compound  space group  system  functional  result  expt.
B19 TiPd  Pmma  -  AM05  net spin moment 0.00 μ_B/atom  -
kyawthuite (BiSbO4)  -  -  optB86b-vdW  cell volume per atom 13.2 Å^3/atom  volume = 12.86 Å³/atom (293 K, diffraction)
Cu1 S4 V2  Fd-3m  -  SCAN  m_spin(Cu) 0.12 μB; m_spin(V) 1.46 μB  -
kagome Fe3Sn2  R-3m  -  AM05  longitudinal velocity of sound 4.84 km s⁻¹; transverse elastic wave velocity 2.74 km s⁻¹; Θ_D 363 K  -
zinc-blende BeSe  F-43m  -  MS2  cell length a 5.141 angstrom  a = 5.139 Å (sphalerite, 298 K)
tetragonal TlInTe2  -  geometry: r2SCAN-rVV10  LC-ωPBE  theoretical minimum direct band gap 4.90 eV  -
Ce1 Te3  Cmcm  -  r2SCAN+rVV10  cohesive energy 4.14 eV per atom  -
Sr(OH)2  Pnma  -  r2SCAN+rVV10  ΔE_f -2.01 eV per atom  formation enthalpy = -959.4 kJ/mol (298 K)